{"formula": "Fe7Ga", "sg": "I4/mmm", "xc": "MACE-MPA-0 (machine-learned potential)", "Voigt–Reuss–Hill shear modulus [GPa]": 81.58, "E_Hill [GPa]": 213.0, "stiffness matrix element C11 [GPa]": 314.4, "stiffness matrix element C12 [GPa]": 79.13, "stiffness matrix element C13 [GPa]": 154.3, "stiffness matrix element C33 [GPa]": 237.1}
{"formula": "Cs2Ag2SiC3", "sg": "Pmm2", "xc": "MACE-MPA-0 (machine-learned potential)", "Γ-point frequency of the computational cell's topmost phonon branch [cm⁻¹]": 1936}
{"formula": "BaInSnH", "sg": "P3m1", "xc": "DFT-HSE06", "calculated energy gap [eV]": 0.84}
{"formula": "Cd3ZnS3Te", "sg": "Pm", "case": "(010)-plane biaxial strain: +1%", "xc": "DFT-HSE06", "cell parameter a [Å]": 6.913, "unit-cell edge length b [Å]": 4.183, "c-axis lattice parameter [Å]": 7.342, "ρ_calc [g/cm3]": 4.899, "average distance from each atom to its closest neighbor [Å]": 2.497, "min. S–1NN distance [Å]": 2.347}
{"formula": "Zr2TiS2Se4", "sg": "P3m1", "xc": "rVV10", "V/N [Å3/atom]": 23.9}
{"formula": "Rb2SeCl6", "sg": "Fm-3m", "xc": "vdW-DF-cx", "V/N [Å3/atom]": 27.7, "expt.": "volume 27.59 Å³/atom (diffraction)"}
{"formula": "Mg4LaZn", "sg": "P4/mmm", "xc": "AM05", "remark": "doubtful", "DOS near E_F (about ±0.2 eV) [states/eV per atom]": 0.486}
{"formula": "Na2Zn2PAs", "sg": "P-6m2", "xc": "DFT-r2SCAN", "remark": "doubtful: two programs disagree under PBEsol", "lattice thermal conductivity (κ_xx + κ_yy + κ_zz)/3 at 300 K [W m-1 K-1]": 2.561, "lattice thermal conductivity perpendicular to the c axis at 300 K [W m-1 K-1]": 3.509, "mean phonon thermal conductivity κ_ph at 300 K, excluding phonon-isotope scattering [W m-1 K-1]": 2.590}
{"formula": "HfNiCuIn", "sg": "F-43m", "case": "-2% biaxial strain in the (001) plane", "xc": "DFT-r2SCAN", "ρ_calc [g/cm3]": 11.27, "average distance from each atom to its closest neighbor [Å]": 2.711, "min. Ni–1NN distance [Å]": 2.711, "longest center-to-vertex distance in the Ni coordination polyhedron [Å]": 2.711, "out-of-plane strain normal to (001) [%]": 2.799}
{"formula": "MgY3N", "sg": "Pm-3m", "case": "(001)-plane biaxial strain: +1.5%", "xc": "DFT-r2SCAN", "elastic strain energy [meV per atom]": 4.254, "half-trace of the in-plane stress tensor (compression negative) [GPa]": 1.839}
{"formula": "Nb3Au2", "sg": "I4/mmm", "case": "+1.5% strain applied along the [100] axis", "xc": "DFT-HSE06", "calculated energy gap [eV]": 0.00}
{"formula": "Ni5Pb", "sg": "R32", "xc": "DFT-PBEsol", "S-wave velocity of the polycrystalline material [km s⁻¹]": 2.261, "Debye temperature (elastic) [K]": 328.8}